DFT (PBEsol) run on zinc-blende SiGe (space group F-43m), +0.8% biaxial strain in the (110) plane finished: energy relative to the unstrained cell = 1.468 meV/atom, mean in-plane stress, positive in tension = 1.461 GPa
DFT-LDA run on Hf2ZrTiO8 (space group Cmmm), +2.4% biaxial strain in the (010) plane, other dimensions held finished: theoretical smallest direct gap = 2.352 eV
WC run on MnCo (space group P4/mmm), -3% biaxial strain in the (110) plane, other dimensions held (remark: doubtful: it includes the strain energy of another functional's geometry) finished: energy relative to the unstrained cell = 48.30 meV/atom
PET-OMAD-S (machine-learned potential) run on 2H-zinc sulfide, +0.8% [112̄0] uniaxial strain (remark: without LO-TO splitting) finished: highest zone-center phonon = 336 cm-1 [observed: unstrained ZnS (F-43m): highest zone-centre phonon 276.9 cm⁻¹ (inelastic neutron scattering at room temperature)]
DFT-LDA run on In5PAs2Sb2 (space group R3m) finished: lowest optical phonon at the zone centre (negative if imaginary) = 27.18 cm⁻¹
SevenNet-l3i5 (machine-learned potential) run on VCo₃N (space group Pm3̄m, No. 221) (remark: without LO-TO splitting) finished: highest zone-center phonon = 586 cm-1
HSE06@PBE run on ordered Mg₀.₂₅Cd₀.₂₅Zn₀.₅O (space group Pm, No. 6), (100) in-plane biaxial strain of +1% finished: theoretical smallest direct gap = 2.318 eV
PW91 run on ordered Hf₀.₇₅Zr₀.₂₅O₂ (space group I4̄2m, No. 121), -3% uniaxial deformation along [001], cell otherwise fixed (remark: doubtful) finished: hole mass (harmonic mean over directions) = 1.520 m_e
DFT (PBEsol) run on Mg₂CdZn₃O₆ (space group P3m1, No. 156), (112̄0) in-plane biaxial strain of -2.4% finished: volume = 9.8 Å³/atom
MACE-MPA-0 (machine-learned potential) run on CeAsO (space group P4/nmm) finished: shear modulus (Hill average) = 60.55 GPa, Young's modulus (Hill average) = 147.8 GPa, elastic constant C11 = 173.4 GPa, elastic constant C12 = 42.90 GPa, elastic constant C13 = 36.84 GPa, elastic constant C33 = 214.3 GPa
DFT (PBE) run on PbVO₂S (space group P4/mmm, No. 123), under 9 GPa pressure finished: volume = 14.0 Å³/atom
r²SCAN+rVV10 run on NbMo₃S₄Se₄ (space group P3m1, No. 156) finished: density of states within about 0.4 eV of the Fermi level = 0.196 states/eV per atom
PET-OMat-S (machine-learned potential) run on In₄Ga₃Sb₇ (space group R3m, No. 160) finished: shear modulus (Hill average) = 19.77 GPa, Young's modulus (Hill average) = 50.47 GPa, elastic constant C11 = 67.43 GPa, elastic constant C12 = 25.22 GPa, elastic constant C13 = 19.49 GPa, elastic constant C33 = 75.79 GPa
HSE06@PBE run on ordered Sn₀.₅Si₀.₅O₂ (space group P4̄2₁m, No. 113) finished: theoretical band gap = 3.59 eV
DFT (PBEsol) run on In₂AlNP₂ (space group P3m1, No. 156) finished: formation energy = -0.15 eV/atom
r2SCAN meta-GGA run on HfMoN (space group I4̄m2, No. 119) finished: volume = 13.4 Å³/atom
DFT (PBE) run on ordered NiGe₀.₅Si₀.₅ (space group Pmn2₁, No. 31) finished: lattice constant a = 3.391 Å, lattice constant b = 5.330 Å, lattice constant c = 5.742 Å, density = 6.979 g/cm³, mean distance to the nearest neighbour = 2.323 Å, shortest distance from Ge to its first shell of neighbours = 2.367 Å
DFT (PBE) run on GaH₂F (space group P4/mmm, No. 123) finished: elastic constant C33 = 268.8 GPa, elastic constant C44 = 22.74 GPa, Poisson's ratio (Hill average) = 0.241, longitudinal speed of sound in a polycrystal = 6.140 km/s, transverse speed of sound in a polycrystal = 3.585 km/s, elastic Debye temperature = 520.5 K
DFT (PBEsol) run on β′-molybdenum trioxide, (001) in-plane biaxial strain of -1% finished: lattice constant a = 7.182 Å, lattice constant b = 7.573 Å, lattice constant c = 10.63 Å, density = 4.464 g/cm³, mean distance to the nearest neighbour = 1.770 Å, shortest distance from O to its first shell of neighbours = 1.727 Å [observed: MoO3 (P21/c): a = 7.425 Å (neutron powder diffraction, on the paper's own axes); unstrained MoO3 (molybdite, Pnma): density 4.71 g/cm³ (299 K, X-ray density)]
r2SCAN meta-GGA run on Sr₂HfPbO₆ (space group P4/mmm, No. 123) finished: volume = 14.5 Å³/atom
mBJ run on ordered PbZr₀.₅Ti₀.₅O₃ (space group P4/mmm, No. 123) finished: hole mass (harmonic mean over directions) = 0.579 m_e
DFT-LDA run on WTa3N4 (space group P-3m1), on the lattice of WMo3N4 finished: density of states within about 0.2 eV of the Fermi level = 0.222 states/eV per atom
optB86b-vdW run on Sr₂HfRuO₆ (space group I4/m, No. 87) finished: density of states within about 0.2 eV of the Fermi level = 0.276 states/eV per atom, spin polarisation near the Fermi level = -92.85 %, largest spin moment on one atom = 1.380 μB
DFT-LDA run on Sb₂Se₂Te, isolated sheet, biaxially strained in plane by +3% finished: mean in-plane stress, positive in tension = 2.434 N/m
PBE+D3(BJ) run on WMo2S6 (space group Cm), +1.5% biaxial strain in the (001) plane finished: volume = 17.6 Å³/atom
DFT-LDA run on ordered ScIn₀.₅Al₀.₅O₃ (space group R3, No. 146) finished: electron effective mass = 0.51 m_e
MACE-MPA-0 (machine-learned potential) run on Cs₂AuBiI₆ (space group P4/mmm, No. 123) finished: elastic constant C44 = 5.24 GPa
DFT (PBE) run on Ba2Pd7Hg3O14 (space group C2/m), +1.2% uniaxial strain along [001] finished: longest distance from Hg to its first shell of neighbours = 2.414 Å, mean transverse strain = -0.622 %
DFT (PBEsol) run on anhydrite (CaSO4) (space group Cmcm) finished: volume = 12.6 Å³/atom [observed: volume 12.76 Å³/atom (diffraction)]
SevenNet-0 (machine-learned potential) run on Au₄In₇Sb (space group R3m, No. 160) finished: elastic constant C44 = 5.08 GPa, Poisson's ratio (Hill average) = 0.439, longitudinal speed of sound in a polycrystal = 2.417 km/s, transverse speed of sound in a polycrystal = 0.800 km/s, elastic Debye temperature = 92.39 K
HSE06 hybrid DFT run on AlN (space group F-43m) finished: theoretical band gap = 4.55 eV [observed: band gap 5.4 eV (zincblende, 298 K)]
DFT-LDA run on Mo₄IrPt₃ (space group Pmm2, No. 25), (001) in-plane biaxial strain of -1.5% finished: density of states within about 0.2 eV of the Fermi level = 0.563 states/eV per atom, mean in-plane stress, positive in tension = -10.76 GPa